BaZrS4 in C2/c, #15, fixed BaTiS4 cell by r2SCAN meta-GGA (remark: doubtful) → average electron effective mass 1.54 m_0
SeOH2 in Pca21, #29, P = 1.5 GPa by HSE06+BSE → refractive index at λ = 589 nm from the Bethe–Salpeter equation 2.320
VN in I41md by PET-OMAD-S (machine-learned potential) → C44 235.1 GPa, ν_VRH 0.176, longitudinal acoustic velocity (polycrystalline average) 10.06 km/s, transverse sound velocity v_t of the polycrystalline aggregate 6.309 km/s, elastic-constant Debye temperature T_D 1021 K; vs observed: VN (B1, Fm-3m): Debye temperature 420 K (calorimetric, computed per mole of metal atoms only, low-temperature specific heat); VN (Fm-3m): Poisson's ratio 0.256 (film, VRH average of measured elastic constants)
NiTi in P-3, #147 by EAM (force field) (remark: doubtful) → cell volume per atom 14.2 Å^3/atom; vs observed: volume 13.66 Å³/atom (diffraction)
cobalt trichloride in R-3, #148 by rev-vdW-DF2 → Hill shear modulus 16.07 GPa, VRH-averaged elastic modulus E 40.57 GPa, C11 95.16 GPa, C12 26.04 GPa, C13 8.19 GPa
Sn3GeO8 in Immm, #71, -2.4% equibiaxial strain in (001), other strain components zero by AM05 → theoretical energy band gap 1.64 eV
Pb4GeSTe4 in I4mm, #107 by DFT (PBEsol) → cell length a 4.433 Å, unit cell dimension c 31.43 Å, ρ_calc 7.766 g cm⁻³, nearest-neighbor distance averaged over all atoms 2.979 Å
Cu2GeSe2Te in Imm2, #44 by r2SCAN meta-GGA → cell volume per atom 23.2 Å^3/atom
HfW2Se8 in P-3m1, #164 by HSE06+D3 → theoretical minimum direct energy gap 1.023 eV
stannite-type CuMn2InSe4, +0.5% [110] uniaxial strain by DFT (PBEsol) → average electron effective mass 0.26 m_0
Zn2Si2P3Sb in C2, #5 by SevenNet-0 (machine-learned potential) → formation enthalpy -0.22 eV per atom
copper iron tin sulfide in Fmm2, #42 by PET-OMat-S (machine-learned potential) → cell volume per atom 20.0 Å^3/atom; vs observed: Cu2FeSnS4 (P-42m): volume 19.84 Å³/atom (diffraction)
Sb7O5F11 in C2, #5, P = 7.5 GPa by GW (G0W0 from HSE06) → theoretical minimum direct energy gap 5.845 eV
VOCl, sheet, +1.2% biaxial strain in its plane by HSE06 hybrid DFT (remark: doubtful: this k-mesh is coarse for a metal) → conduction band minimum below the vacuum level 4.78 eV
Fe13Ni in Amm2, #38, ε_biax = -1.5% in the (100) plane by DFT (PBEsol) (remark: doubtful) → magnetic moment 0.11 μ_B/atom
AgCuAlInSe4 in I-4, #82 by r2SCAN meta-GGA → elastic-constant Debye temperature T_D 226.6 K
CsCl3 in R-3m, #166 by RPA@r2SCAN → formation enthalpy -1.13 eV per atom
TaCo4Al5 in P4/mmm, #123, +1% equibiaxial strain in (001), other strain components zero by r2SCAN+rVV10 → density of states N(E) averaged over approximately E_F ± 0.2 eV 0.425 states/eV per atom, strain energy E_s 3.484 meV/atom, average in-plane stress (σ_xx + σ_yy)/2 (tensile > 0) 4.372 GPa
Pb3Sn2ZnS6 in C2/m by r2SCAN meta-GGA → elastic-constant Debye temperature T_D 189.6 K
Li2MnSnSe4 in I-4, #82, ε_biax = +3% in the (110) plane by DFT (PBEsol) → magnetic moment 0.00 μ_B/atom
RbScHf2O6 in P4/mmm, #123 by r2SCAN meta-GGA → cell volume per atom 14.8 Å^3/atom
MnGa2Se4 in I-4, +0.5% uniaxial strain along [001] by MACE-MPA-0 (machine-learned potential) → cell volume per atom 25.8 Å^3/atom; vs observed: unstrained MnGa2Se4 (I-4): volume 24.76 Å³/atom (diffraction)
Nb4P5 in I4/m, #87, ε_biax = -1% in the (001) plane by DFT (PBEsol) → theoretical energy band gap 0.00 eV
C11H15CuCl2N2O2 in P1, #1, P = 1 GPa by mBJ → theoretical minimum direct energy gap 0.978 eV
BAlPSb in I212121, #24 by DFT (PBEsol) → cell volume per atom 18.9 Å^3/atom
Cs3NbO4 in Imm2, #44, +1.5% equibiaxial strain in (001), other strain components zero by r2SCAN meta-GGA → strain energy E_s 1.355 meV/atom, average in-plane stress (σ_xx + σ_yy)/2 (tensile > 0) 0.708 GPa
CuNi2AuIn2 in Cmmm, #65, fixed PdNi2AuIn2 cell by r2SCAN meta-GGA → theoretical energy band gap 0.00 eV
MoS2 in P63mc by rev-vdW-DF2 → cell volume per atom 17.5 Å^3/atom; vs observed: MoS2 (R3m): volume 17.68 Å³/atom (diffraction)
CaYPd2As2 in P-3m1, #164 by vdW-DF3-opt2 → density of states N(E) averaged over approximately E_F ± 0.2 eV 0.338 states/eV per atom
Mg3Hg3Se4Te2 in P3m1 by r2SCAN meta-GGA → minimum optical phonon frequency ω_min at the Γ point (imaginary modes negative) 13.71 cm⁻¹
FePt5Zn4 in P4/mmm, #123 by DFT-LDA → density of states N(E) averaged over approximately E_F ± 0.2 eV 0.381 states/eV per atom, spin polarization P close to the Fermi level -29.57 %, largest local spin magnetic moment μ_spin 2.892 Bohr magnetons
Hf5Pt4Au in P4/mmm by PET-OMat-S (machine-learned potential) (remark: without LO-TO splitting) → highest-frequency Γ mode without LO–TO splitting 146 cm⁻¹